First-principles data

We ran HSE06 on BaYZn3GaO7(11-20) surface (space group P6_3mc) (a half-occupied layer of Zn2O4 termination above BaYZnGaO3, from the bulk band edges) and found that its ionization potential is 6.94 eV.

We ran HSE06 on the (110) surface of ZnBeSe2 (space group Pmc21) (ending in ZnBeSe2 over ZnBeSe2, from the bulk band edges) and found that its ionization potential is 6.21 eV.

When the (001) surface of C8H10K4O13 (space group C2) (ending in H over KO2, from the bulk band edges) is calculated with HSE06, the ionization potential is 6.82 eV.

When Cu2CdSiTe2Se2(111) surface (space group Fmm2) (a half-occupied layer of Cd termination above Se, from the bulk band edges) is calculated with r2SCAN+rVV10, the ionization potential is 5.10 eV.

When the (0001) surface of Dy2O2(CN2) (space group P-3m1) (ending in O over Dy, from the bulk band edges) is calculated with r2SCAN (remark: 4f levels left out), the ionization potential is 6.24 eV.

We ran r2SCAN on α-zinc metaphosphate(110) surface (space group C2/c) (O termination above ZnO, from the bulk band edges) and found that its ionization potential is 8.23 eV.

We ran r2SCAN+rVV10 on AgBS2(13-1) surface (space group C2/c) (S termination above B, from the bulk band edges) and found that its ionization potential is 5.33 eV.

We ran r2SCAN+rVV10 on Al2Te2Se(110) surface (space group Imm2) (Te termination above Al, from the bulk band edges) and found that its ionization potential is 5.95 eV.

We ran r2SCAN+rVV10 on the (011) surface of C5H10N7NaO2 (space group P-1) (ending in H (out of NaC3H2N) over H (out of CH2), H (out of HN), CO (out of CNO), N, H, N (out of CNO), N (out of HN), CH (out of CH2), NaC3HN (out of NaC3H2N) and HN, from the bulk band edges) and found that its ionization potential is 7.11 eV.

When rhodium(III) oxide(010) surface (space group Pbcn) (O termination above 2 O, from the bulk band edges) is calculated with HSE06, the ionization potential is 7.01 eV.

We ran r2SCAN+rVV10 on the (001) surface of TcSbO2F8 (space group P21/c) (ending in half a plane of F over half a plane of F, O, F and TcF2, from the bulk band edges) and found that its ionization potential is 10.42 eV.

When Cu3VTe3S(10-11) surface (space group R3m) (a half-occupied layer of Cu termination above 2 Te, from the bulk band edges) is calculated with HSE06, the ionization potential is 4.37 eV.

When the (112) surface of BaPdF4 (space group I4/mcm) (ending in F over 2 F, from the bulk band edges) is calculated with r2SCAN, the ionization potential is 6.04 eV.

When a (100) slab of downeyite (selenium dioxide) (O termination above SeO2, from the bulk band edges) is calculated with r2SCAN+rVV10, the ionization potential is 8.51 eV.

We ran HSE06 on barium hexatitanate(111) surface (space group P-1) (O termination above 2 O and Ti, from the bulk band edges) and found that its ionization potential is 7.84 eV.

We ran r2SCAN on calcium oxalate(001) surface (space group Pmna) (CaO termination above 2 O, from the bulk band edges) and found that its ionization potential is 5.65 eV.

When wurtzite indium arsenide(10-10) surface (InAs termination above InAs, from the bulk band edges) is calculated with HSE06, the ionization potential is 5.19 eV. Measurements on InAs (F-43m) find an ionisation energy of 5.42 eV.

We ran HSE06 on the (110) surface of Y2ZnS4 (space group Pnma) (ending in 2 S over ZnS2, from the bulk band edges) and found that its ionization potential is 7.06 eV.

We ran HSE06 on RbMg(CO3)F(10-10) surface (space group P-62m) (O termination above Rb, from the bulk band edges) and found that its ionization potential is 7.43 eV.

We ran HSE06 on Li2TaNbO6(10-10) surface (space group R3) (2 O termination above Li2TaNbO2, from the bulk band edges) and found that its ionization potential is 8.24 eV.

When the (001) surface of tetragonal SrTiO3 (space group I4/mcm) (ending in TiO2 over SrO, from the bulk band edges) is calculated with HSE06, the ionization potential is 7.27 eV. In experiments on SrTiO3 (cubic perovskite, Pm-3m), the ionisation energy is 7.5 eV ((001) face, photoelectron spectroscopy).

When Y2MnS4(100) surface (space group Cmc2_1) (Y2MnS4 termination above Y2MnS4, from the bulk band edges) is calculated with HSE06, the ionization potential is 6.11 eV.

We ran HSE06 on a (001) slab of anapaite (Ca2Fe(PO4)2·4H2O) (O termination above OH, from the bulk band edges) and found that its ionization potential is 6.29 eV.

We ran r2SCAN on BaZn2V2O8(0001) surface (space group P-3) (O termination above Zn, from the bulk band edges) and found that its ionization potential is 8.95 eV.